Formula; Space group; Case; Theory; Remark; Result; measured
Y2SSe2; P-6m2; (0001) in-plane biaxial strain of +2%, no out-of-plane cell relaxation; GW (G0W0 from PBE); -; calculated smallest direct gap 2.793 eV; -
Mg3S2Se; R3; -; PBEsol; -; mean atomic volume 23.7 A^3/atom; -
spherocobaltite (cobalt carbonate); -; -; LDA+U; -; maximum site-projected spin moment 2.630 μ_B; -
W2SSe3; P3m1; -0.5% uniaxial strain along [1-100]; GFN1-xTB (tight binding); -; "total energy per atom referenced to zero strain 0.242 meV atom⁻¹; uniaxial normal stress (compression negative) -0.888 GPa"; -
ordered TiS0.75Se0.75Te0.5; Pm; lattice fixed to that of Mo4S3Se3Te2; LDA; doubtful; density of states N(E) averaged over approximately E_F ± 0.4 eV 0.658 states/eV per atom; -
MgZnHgTe3; Imm2; -; PBEsol+D3; -; harmonic mean of the directional hole effective masses 0.164 m_0; -
TiMoN2; P-6m2; -; PET-OMat-S (machine-learned potential); -; "elastic stiffness c44 195.7 GPa; ν (Hill average) 0.235; polycrystalline P-wave velocity 9.005 km/s; transverse acoustic velocity v_T in polycrystalline form 5.302 km/s; elastic-constant Debye temperature T_D 814.0 K"; -
omeiite (OsAs2); Pnnm; +1.5% biaxial strain parallel to (010); PBE; -; "harmonic mean of the directional hole effective masses 1.133 m_0; total energy per atom referenced to zero strain 8.571 meV atom⁻¹; ⟨σ_∥⟩ (tension positive) 5.257 GPa"; -
ordered W0.5Mo0.5S2; -; freestanding sheet, -1% in-plane biaxial strain; PBE; -; calculated smallest direct gap 1.786 eV; -
Zn3SeTe2; P-3m1; -; MS2; doubtful: it includes the strain energy of another functional's geometry; heat of formation -0.19 eV/atom; -
PbSi2; C2/m; -; PBE; -; ⟨d_NN⟩ (Pb site, 4-fold coordination) 2.767 Å; -
Pt2NiCu3; P-3m1; +2% biaxial strain parallel to (0001); PBEsol; -; "density of states N(E) averaged over approximately E_F ± 0.2 eV 0.892 states/eV per atom; spin polarisation of the electronic states near the Fermi level -51.82 %; maximum site-projected spin moment 0.755 μ_B"; -
cubic germanium telluride; Fm-3m; -; PBE0; doubtful: the step to a band edge, which was taken from another method's bands, may not hold here; calculated electronic band gap 0.78 eV; GeTe (distorted rock salt, R3m): band gap = 0.6 eV
Ti4CN3; Cmmm; +2% biaxial strain parallel to (001); r2SCAN+rVV10; -; density of states N(E) averaged over approximately E_F ± 0.2 eV 0.359 states/eV per atom; -
iron digermanide; Fmmm; +2% biaxial strain parallel to (001); CHGNet 0.3.0 (machine-learned potential); -; "total energy per atom referenced to zero strain 3.990 meV atom⁻¹; ⟨σ_∥⟩ (tension positive) 2.498 GPa"; -
L12 Ni3Pt; Pm-3m; -; LAK; -; "density of states N(E) averaged over approximately E_F ± 0.2 eV 1.129 states/eV per atom; Fermi-surface average of v_F 2.848 10⁵ m/s; spin polarisation of the electronic states near the Fermi level -76.06 %; maximum site-projected spin moment 0.999 μ_B"; -
Ti2Ta3C5; C2/m; -; r²SCAN; -; density of states N(E) averaged over approximately E_F ± 0.2 eV 0.287 states/eV per atom; -
Cu6GaBi; Pmm2; -; PBE+D3; -; density of states N(E) averaged over approximately E_F ± 0.2 eV 0.288 states/eV per atom; -
Na5AuO2S; P4/mmm; -2.4% biaxial strain parallel to (001); PBE; -; "length of lattice vector a 4.481 Å; c-axis lattice parameter 8.661 Å; crystal density 3.589 g/cc; average nearest-neighbor distance 2.269 Å; minimum distance from S to its nearest neighbors 3.008 Å; distance from S to its farthest first-shell neighbor 3.169 Å"; -
RuCuAl12; Amm2; at 5 GPa; PBEsol; -; "distance from Ru to its farthest first-shell neighbor 2.612 Å; volume change -4.417 %"; -
ferrite (iron); -; -; PBE; -; "elastic stiffness c12 146.5 GPa; elastic stiffness c44 95.52 GPa; maximum site-projected spin moment 2.291 μ_B; ν (Hill average) 0.313; polycrystalline P-wave velocity 6.032 km/s; transverse acoustic velocity v_T in polycrystalline form 3.150 km/s"; C12 = 135.44 GPa (single crystal, 300 K), C44 = 117.8 GPa (single crystal, 300 K), ordered moment = 2.2 μB (bcc, for Fe, 0 K, neutron diffraction), Poisson's ratio = 0.28 (α, bcc), longitudinal speed of sound = 5940 m/s (298 K), transverse speed of sound = 3225 m/s (polycrystal, soft iron)
ordered Cs0.5Li0.5TaO3; Fm-3m; -; PBE; -; lowest optical phonon frequency at Γ (imaginary shown as negative) -216.3 cm^-1; -
MgZn5S3Se3; P3m1; -; PBEsol; -; electron effective mass m* 0.14 m_0; -
ordered VS1.5Te0.5; Imm2; lattice fixed to that of Mo2S3Te; LDA; -; magnetic moment per atom 0.14 μ_B/atom; -